Simulation summary

- nickel diselenide (NiSe2) (P-3m1, No. 164): rVV10 density of states within about 0.2 eV of the Fermi energy 0.505 states/eV per atom, avg. Fermi velocity vF 4.728 10⁵ m/s
- In4GaAlNP5 (Cm, No. 8): DFT-PBEsol (remark: doubtful: the cell and its end members may not have kept one structure) enthalpy of mixing ΔH_mix from the Cm end members In5AlNP5 and Ga5AlNP5 51.20 meV atom⁻¹
- sodium lanthanum ruthenium hydride NaLaRuH6 (F-43m, No. 216): PET-OMAD-S (machine-learned potential) (remark: without LO-TO splitting) highest phonon wavenumber at q = 0 (without LO–TO splitting) 1785 1/cm
- CaMgAgAu intermetallic (Cm, No. 8): DFT (LDA) density of states within about 0.4 eV of the Fermi energy 0.460 states/eV per atom
- SiO2 (I-42d), +2% uniaxial strain along [110]: r2SCAN+D3(BJ) V/N 14.8 Å3/atom [measured: unstrained SiO2 (P3221): volume 12.56 Å³/atom (298 K, diffraction)]
- ScZrRuCo (P4mm): DFT-r2SCAN cell parameter a 3.205 angstrom, c 6.308 angstrom, crystallographic density Dx 7.593 g/cm^3, mean distance to the closest neighbouring atom 2.745 angstrom, minimum first-shell coordination distance d_min of Co 2.723 angstrom, maximum distance from Co to its first-shell neighbors 3.215 angstrom
- lithium mercury aluminum selenide LiHg2AlSe4 (I-4, No. 82), +1% isotropic strain within the (110) plane: LC-ωPBE+SOC calculated energy band gap 6.08 eV
- lanthanum ruthenium germanide LaRuGe2 (R-3m, No. 166): PET-OMat-S (machine-learned potential) (remark: without LO-TO splitting) highest phonon wavenumber at q = 0 (without LO–TO splitting) 212 1/cm
- LaZnAl3 (I-4m2): MACE-MPA-0 (machine-learned potential) lowest zone-center optical phonon frequency (negative if imaginary) 62.66 1/cm
- CS2 (Pa-3): vdW-DF2 lowest zone-center optical phonon frequency (negative if imaginary) 40.32 1/cm
- beta-gallium selenide (P63/mmc, No. 194), initial space group P63/mmc: r2SCAN+D3(BJ) cell parameter a 3.754 angstrom, c 16.06 angstrom, crystallographic density Dx 5.039 g/cm^3, mean distance to the closest neighbouring atom 2.444 angstrom, minimum distance from Ga to any other atom 2.431 angstrom [measured: a = 3.742, c = 15.919 Å (β, hexagonal), density 5.03 g/cm³ (hexagonal)]
- GeSi4 (C2/m, No. 12): DFT-r2SCAN calculated direct band gap 1.111 eV
- cesium orthovanadate (Cs3VO4) (Imm2, No. 44): PET-OMat-S (machine-learned potential) V/N 25.4 Å3/atom
- sodium lithium zirconium selenide NaLiZrSe3 (C2/m, No. 12): DFT (LDA) hole effective mass (harmonic mean over directions) 0.399 m₀
- ZnCdN4F4 (C2/m): PBEsol+D3(BJ) (remark: doubtful) hole effective mass (harmonic mean over directions) 3.422 m₀
- yttrium tin selenide Y2SnSe4 (C2/m, No. 12): BLYP V/N 32.0 Å3/atom
- Ba10LaMg (I4/mmm): DFT-r2SCAN density of states within about 0.4 eV of the Fermi energy 1.513 states/eV per atom, Voigt–Reuss–Hill shear modulus 4.75 GPa, Hill Young's modulus EH 12.09 GPa, c11 19.82 GPa, c12 2.18 GPa, c13 7.92 GPa
- CsSiS3 (P-1): HISS+SOC hole effective mass (harmonic mean over directions) 1.465 m₀, Voigt–Reuss–Hill shear modulus 13.25 GPa, Hill Young's modulus EH 34.00 GPa, VRH Poisson's ratio 0.283, longitudinal sound speed in the polycrystalline material 3.789 km s⁻¹, transverse elastic wave velocity in the polycrystal 2.086 km s⁻¹
- palladium gallium boride Pd3Ga2B (Pmm2, No. 25): r2SCAN-L density of states within about 0.2 eV of the Fermi energy 0.338 states/eV per atom
- LaZrCo2 (P4/mmm): DFT-r2SCAN V/N 18.2 Å3/atom
- BaTiAs2O8 (C2/m, No. 12): r2SCAN+D3(BJ)-ATM static dielectric constant 16.0
- BeOsSi (I4mm): DFT-r2SCAN electron effective mass 0.52 m₀
- MgLuNO (P4/mmm, No. 123): DFT-r2SCAN crystallographic density Dx 7.983 g/cm^3, mean distance to the closest neighbouring atom 2.234 angstrom, cell parameter a 3.267 angstrom, c 4.468 angstrom, ⟨dNN⟩ (Lu site, 6-fold coordination) 2.285 angstrom
- GeBr2 (P212121): HISS calculated direct band gap 2.798 eV
- Zr3ZnIn2 intermetallic (P4/mmm, No. 123): BEEF-vdW V/N 21.2 Å3/atom
- barium lanthanum selenide Ba3La4Se9 (R3, No. 146): DFT-PBEsol (remark: doubtful) hole effective mass (harmonic mean over directions) 1.803 m₀
- platinum diselenide (PtSe2) (R-3m, No. 166), at a pressure of 0.5 GPa: HSE06+D3(BJ) calculated energy band gap 0.21 eV [measured: PtSe2 (1T, P-3m1): band gap 0.62 eV (film, bilayer, scanning tunneling spectroscopy)]
- LaAg3Al2 (Cmmm): DFT-r2SCAN (remark: doubtful: the k-mesh, or the interpolation on it, may be too coarse) cell parameter a 5.500 angstrom, b lattice parameter 9.775 angstrom
- Rh2AgZn3 intermetallic (Cmmm, No. 65): optB86b-vdW V/N 14.0 Å3/atom
- Nb2Ta intermetallic (C2/m, No. 12), +0.5% [100] uniaxial strain: rev-vdW-DF2 density of states within about 0.2 eV of the Fermi energy 1.446 states/eV per atom, avg. Fermi velocity vF 4.630 10⁵ m/s, strain energy Es 0.215 meV atom⁻¹, σ_uniaxial (tensile > 0) 0.592 GPa
- LiGaGeSeS3 (P1): PET-OMat-S+D3(BJ) (machine-learned potential) (remark: without LO-TO splitting) highest phonon wavenumber at q = 0 (without LO–TO splitting) 400 1/cm
- magnesium metavanadate (MgV2O6) (C2/m, No. 12): DFT-PBEsol crystallographic density Dx 3.115 g/cm^3, mean distance to the closest neighbouring atom 1.737 angstrom, b lattice parameter 3.458 angstrom, c 7.003 angstrom, ⟨dNN⟩ (Mg site, 4-fold coordination) 2.100 angstrom [measured: a = 9.28, b = 3.501, c = 6.731 Å (powder, X-ray diffraction, on the paper's own axes)]